PdNiGe (P4/nmm) by PET-OMAD-S (machine-learned potential) (remark: without LO-TO splitting) => maximum zone-center phonon frequency (no LO-TO splitting) 291 cm⁻¹
Mn2SiSe4 (Cmmm) by MACE-MPA-0 (machine-learned potential) (remark: without LO-TO splitting) => maximum zone-center phonon frequency (no LO-TO splitting) 314 cm⁻¹
Ca2SrCl6 (P-62m), on the lattice of Ca2SrBr6 by r2SCAN (remark: without LO-TO splitting) => maximum zone-center phonon frequency (no LO-TO splitting) 188 cm⁻¹
NbCoSi (F-43m) by AM05 (remark: without LO-TO splitting) => maximum zone-center phonon frequency (no LO-TO splitting) 342 cm⁻¹
ZrHgS2 (R-3m) by r2SCAN (remark: without LO-TO splitting) => maximum zone-center phonon frequency (no LO-TO splitting) 336 cm⁻¹
CaSn2As (P4/mmm) by PBEsol (remark: without LO-TO splitting) => maximum zone-center phonon frequency (no LO-TO splitting) 184 cm⁻¹
Ba2IrZnN (P4/mmm) by r2SCAN (remark: without LO-TO splitting) => maximum zone-center phonon frequency (no LO-TO splitting) 791 cm⁻¹
InGa3Se4Te2 (Cm) by PBEsol (remark: without LO-TO splitting) => maximum zone-center phonon frequency (no LO-TO splitting) 272 cm⁻¹
GaPOS3 (P1), uniaxial strain ε = -2.4% along [001] by PBEsol (remark: without LO-TO splitting) => maximum zone-center phonon frequency (no LO-TO splitting) 944 cm⁻¹
TaRuCo (P6_3/mmc), uniaxial strain ε = -1.5% along [0001] by r2SCAN (remark: without LO-TO splitting) => maximum zone-center phonon frequency (no LO-TO splitting) 285 cm⁻¹
TiPt8 (I4/mmm) by HSE06 (remark: without LO-TO splitting) => maximum zone-center phonon frequency (no LO-TO splitting) 212 cm⁻¹
MoRu3Si2 (P4/mmm) by r2SCAN (remark: without LO-TO splitting) => maximum zone-center phonon frequency (no LO-TO splitting) 436 cm⁻¹
PdIn (Pm-3m), uniaxial strain ε = -0.8% along [110] by SevenNet-l3i5 (machine-learned potential) (remark: without LO-TO splitting) => maximum zone-center phonon frequency (no LO-TO splitting) 126 cm⁻¹
Zr2WSi6 (C222) by SevenNet-0 (machine-learned potential) (remark: without LO-TO splitting) => maximum zone-center phonon frequency (no LO-TO splitting) 375 cm⁻¹
InAsS4 (I-4) by r²SCAN+D4 (remark: without LO-TO splitting) => maximum zone-center phonon frequency (no LO-TO splitting) 412 cm⁻¹
Ir2PdGa (P4/mmm) by PBEsol (remark: without LO-TO splitting) => maximum zone-center phonon frequency (no LO-TO splitting) 237 cm⁻¹
CoAgTe4 (P2/m), P = 1 GPa by BLYP (remark: without LO-TO splitting) => maximum zone-center phonon frequency (no LO-TO splitting) 227 cm⁻¹
B2NP (P-4m2), biaxially strained by -3% in the (110) plane by PBEsol (remark: without LO-TO splitting) => maximum zone-center phonon frequency (no LO-TO splitting) 1013 cm⁻¹
TiV2CN2 (I4mm) by PET-OMAD-S (machine-learned potential) (remark: without LO-TO splitting) => maximum zone-center phonon frequency (no LO-TO splitting) 712 cm⁻¹
BaSiN2 (I-42d), biaxially strained by +2.4% in the (110) plane by r2SCAN (remark: without LO-TO splitting) => maximum zone-center phonon frequency (no LO-TO splitting) 986 cm⁻¹
MgZnPb2Br8 (C2/m), uniaxial strain ε = -1.5% along [010] by r²SCAN+D3(BJ) (remark: without LO-TO splitting) => maximum zone-center phonon frequency (no LO-TO splitting) 228 cm⁻¹
CoPtCu10 (C2/m) by PBEsol (remark: without LO-TO splitting) => maximum zone-center phonon frequency (no LO-TO splitting) 267 cm⁻¹
zinc blende BeSe (F-43m), biaxially strained by -2.4% in the (111) plane by r2SCAN (remark: without LO-TO splitting) => maximum zone-center phonon frequency (no LO-TO splitting) 528 cm⁻¹; vs observed: BeSe (F-43m): highest zone-centre phonon 501 cm⁻¹ (film, Raman scattering)
Li6YLuAs4 (C2/m), biaxially strained by +2% in the (100) plane by HSE06 (remark: without LO-TO splitting) => maximum zone-center phonon frequency (no LO-TO splitting) 444 cm⁻¹
In3BP2As2 (Amm2) by r2SCAN (remark: without LO-TO splitting) => maximum zone-center phonon frequency (no LO-TO splitting) 542 cm⁻¹
V3SnN (Pm-3m) by PET-MAD-S 1.6 (machine-learned potential) (remark: without LO-TO splitting) => maximum zone-center phonon frequency (no LO-TO splitting) 641 cm⁻¹
PdSe2 (P2_1/c) by vdW-DF3-opt2 (remark: without LO-TO splitting) => maximum zone-center phonon frequency (no LO-TO splitting) 242 cm⁻¹; vs observed: PdSe2 (orthorhombic puckered pentagonal layered, Pbca): highest zone-centre phonon 271.5 cm⁻¹ (300 K, Raman)
MgAs2 (P2_1/m) by PBEsol (remark: without LO-TO splitting) => maximum zone-center phonon frequency (no LO-TO splitting) 249 cm⁻¹
chalcopyrite ZnSiAs2 (I-42d) by PBEsol (remark: without LO-TO splitting) => maximum zone-center phonon frequency (no LO-TO splitting) 389 cm⁻¹
Ta2Si (P-3m1), -3% biaxial strain in the (10-10) plane, other dimensions held by HISS (remark: without LO-TO splitting) => maximum zone-center phonon frequency (no LO-TO splitting) 494 cm⁻¹
FrCs3Br4 (Cmmm) by PET-MAD-S 1.6 (machine-learned potential) (remark: without LO-TO splitting) => maximum zone-center phonon frequency (no LO-TO splitting) 72 cm⁻¹
LaSc2N (R-3m) by HSE06 (remark: without LO-TO splitting) => maximum zone-center phonon frequency (no LO-TO splitting) 419 cm⁻¹